GFN1-xTB (tight binding) gives zinc blende CGe [F-43m, No. 216] an average volume per atom of 12.4 Å³/atom. r²SCAN gives AgLiY6 [P-6m2, No. 187] an average DOS within approximately ±0.2 eV of the Fermi level of 1.259 states/eV per atom. r²SCAN predicts that fluorite-type CoSi2 [Fm-3m, No. 225] has a lowest zone-center optical phonon frequency (negative if imaginary) of 339.4 1/cm. DFT-LDA gives Ge7Si [Pmn2_1, No. 31] a ΔH_f of 0.03 eV per atom. GGA-PBE predicts that Bi2NbTa [Imm2, No. 44] has a lowest zone-center optical phonon frequency (negative if imaginary) of 74.10 1/cm. MACE-MPA-0 (machine-learned potential) predicts that elpasolite K2LiScF6 [Fm-3m] (at 6 GPa) has a bulk elastic modulus of 67 GPa. r²SCAN predicts that MoSeTe [P3m1, No. 156] (P3m1 configuration, 7% heteroatomic pairs) (remark: doubtful: it includes the strain energy of another functional's geometry) has a ΔH_f of -0.49 eV per atom. HSE06@PBE predicts that Mg2N4SiSn [I-4, No. 82] ([100] axis strained uniaxially by +0.75%) has a theoretical smallest valence-to-conduction band gap at the same k-point of 3.808 eV. GGA-PBE predicts that RuGe [Pm-3m] (on the lattice of RuSi) has a polycrystalline P-wave velocity of 6.586 km/s, a polycrystalline transverse sound velocity of 3.226 km/s and an elastic Debye temperature θ_D of 463.0 K. SevenNet-l3i5 (machine-learned potential) gives Pb4S3Se [C2/m, No. 12] a bulk elastic modulus of 51 GPa. PBE+D3(BJ) predicts that Cs2I3Rb [I4/mmm, No. 139] (uniaxial ε_[001] = +3%, ε_⊥ = 0) has a theoretical bandgap of 3.86 eV. GGA-PBEsol gives Li2MgSn [Fm-3m, No. 225] a lowest zone-center optical phonon frequency (negative if imaginary) of 152.7 1/cm. r²SCAN gives BiNbTe4 [Imma, No. 74] a unit-cell parameter a of 7.668 Å, a lattice parameter b of 8.896 Å, a unit-cell edge length c of 12.19 Å, a density of 6.487 g/cc, an average nearest-neighbour interatomic distance of 2.862 Å and a minimum first-shell distance around Te of 2.810 Å. LAK predicts that In4N3As [Amm2] (+1% biaxial strain in the (010) plane) has an average DOS within approximately ±0.2 eV of the Fermi level of 0.099 states/eV per atom. MS2 gives Na2HgI4 [I-4] a harmonic mean of the directional hole effective masses of 1.042 m_0. GGA-PBE gives TaWC [C2/m] (-2.4% biaxial strain in the (001) plane) an average DOS within approximately ±0.2 eV of the Fermi level of 0.347 states/eV per atom, a strain-induced change in total energy of 32.20 meV atom⁻¹ and an average in-plane stress (σ_xx + σ_yy)/2 (tensile > 0) of -16.35 GPa. GGA-PBEsol gives wolframite-type MgO4W (biaxial ε_∥ = +1.6%, (100) plane) a unit-cell parameter a of 4.621 Å, a lattice parameter b of 5.773 Å, a unit-cell edge length c of 5.012 Å, a density of 6.761 g/cc, an average nearest-neighbour interatomic distance of 1.888 Å and a minimum first-shell distance around W of 1.807 Å. Experiment gives MgO4W (P2/c) a = 4.689, b = 5.675, c = 4.929 Å (on the paper's own axes). Experiment gives unstrained MgO4W (P2/c) a density of 6.89 g/cm³. GGA-PBEsol predicts that HfN4Si2 [Cc, No. 9] (at 4 gigapascals) has an average volume per atom of 10.4 Å³/atom. DFT-LDA predicts that a sheet of Nb2CS2 (+3% uniaxial strain along a shortest lattice vector, other dimensions held) has an E_vac − E_F of 5.80 eV. PBE+D3(BJ) gives SeTe3W2 [P3m1, No. 156] a theoretical bandgap of 0.63 eV. LDA (VWN) predicts that WC-type MoP (uniaxial ε_[0001] = -2.4%, ε_⊥ = 0) has a theoretical bandgap of 0.00 eV. Experiment gives unstrained MoP (P-6m2) a band gap of 0 eV (a metal, no gap). rigid-ion Morse (force field) predicts that SnSiO4 [P-3m1] has a bulk elastic modulus of 92 GPa. HSE gives O6Pb2TiZr [P4mm, No. 99] a theoretical bandgap of 3.50 eV. GGA-PBEsol gives anatase (O2Ti) (biaxial ε_∥ = +1.5%, (001) plane) an out-of-plane strain ε_⊥ for the (001) orientation of -2.127 %. GGA-PBE predicts that Co2La4Sn5 [C2/m, No. 12] has a ΔH_f of -0.62 eV per atom. GW (G0W0@PBE) gives SeSn [P6_3mc, No. 186] a theoretical smallest valence-to-conduction band gap at the same k-point of 0.886 eV. Measurements on SeSn (orthorhombic, Pnma) find a smallest direct gap of 1.2 eV (300 K). GGA-PBE predicts that IrPt3Si4 [Pm, No. 6] has a density of 12.20 g/cc, an average nearest-neighbour interatomic distance of 2.428 Å, a unit-cell parameter a of 5.548 Å, a lattice parameter b of 3.617 Å, a unit-cell edge length c of 6.035 Å and an angle β between the conventional lattice vectors a and c of 90.36 degrees. GGA-PBEsol predicts that AuHf2 [I4/mmm, No. 139] ([100] axis strained uniaxially by -1.5%) has a unit-cell edge length c of 11.67 Å, a density of 15.47 g/cc, an average nearest-neighbour interatomic distance of 2.945 Å, a minimum first-shell distance around Au of 2.945 Å, a longest Au–neighbour distance in the first coordination sphere of 3.219 Å and a mean ε_trans of 0.513 %. In the lab, unstrained AuHf2 (I4/mmm) shows a = 3.231, c = 11.606 Å (X-ray powder diffraction). GGA-PBE predicts that A7 Sb has a largest normal-mode wavenumber at the simulation cell's Brillouin-zone center of 149.8 1/cm. GGA-PBE predicts that CuPt2FeO4 [C2/m] (+1.5% biaxial strain in the (010) plane) has an average DOS within approximately ±0.2 eV of the Fermi level of 0.602 states/eV per atom, a spin polarization near E_F of -17.12 %, a highest spin magnetic moment among all atomic sites of 1.441 μ_B, a strain-induced change in total energy of 5.879 meV atom⁻¹ and an average in-plane stress (σ_xx + σ_yy)/2 (tensile > 0) of 5.782 GPa. MS2 gives K3NaO6Te2 [P-3, No. 147] a ΔH_f of -1.62 eV per atom. MACE-MPA-0 (machine-learned potential) gives Mo3P [I-42m, No. 121] an average volume per atom of 14.3 Å³/atom. When Mo3P (I-42m) is measured, the volume is 14.46 Å³/atom (173 K, diffraction).